Simulation summary

Fe6 Ge3 Lu1 Si3 (P-6m2), +1.6% strain applied along the [0001] axis by DFT (PBEsol) => a-axis lattice constant 4.920 Å, unit cell dimension c 7.930 Å, volumetric mass density 8.112 g/cc, ⟨dNN⟩ 2.452 Å, min. Lu–1NN distance 2.733 Å, maximum distance from Lu to its first-shell neighbors 3.141 Å
Sb1 Sc1 Se1 Te2, free-standing 2D crystal by hybrid DFT (HSE06) => computed min. direct gap 1.569 eV
W4Se5Te3 (P3m1), -3.6% biaxial strain in the (0001) plane, other dimensions held by PBE0@PBE => computed min. direct gap 2.073 eV
As3 Ba5 H1 (P63/mcm) by DFT (PBEsol) => cell volume per atom 31.7 A^3/atom
ordered Sn0.25Ge0.25Si0.5O2 (P1), +0.75% strain applied along the [001] axis by HSE06@PBE => computed min. direct gap 5.365 eV
Cu1 K1 S4 Y2 (Cmcm), (001)-plane biaxial strain: +0.5% by DFT (PBEsol) => electron band mass 0.73 m_0
O1 Zn1 (F-43m) by DFT (PBE) => cell volume per atom 12.3 A^3/atom; vs lab value: O1 Zn1 (P63mc): volume 11.90 Å³/atom (293 K, diffraction)
Ge2 Ta1 W1 (P4/mmm) by DFT (PBEsol) => E_form 0.46 eV/atom
Ge3 O8 Ti1 (Immm), at the lattice parameters of Ge3SiO8 by DFT (PBEsol) (remark: doubtful) => electron band mass 1.32 m_0
TaAs2 (P6222) by DFT (PBE) => cell volume per atom 17.0 A^3/atom
ordered CuGa0.5Al0.5O2 (P-3m1), (0001)-plane biaxial strain: +2.4% by SCAN => computed bandgap 1.53 eV; vs lab value: unstrained CuGa0.5Al0.5O2 (alloy, R-3m): band gap 2.84 eV (optical absorption)
ordered AlSb0.5As0.5 (P-4m2) by DFT (r2SCAN) => vt (polycrystal) 3.080 km s⁻¹, Debye temperature (elastic) 343.5 K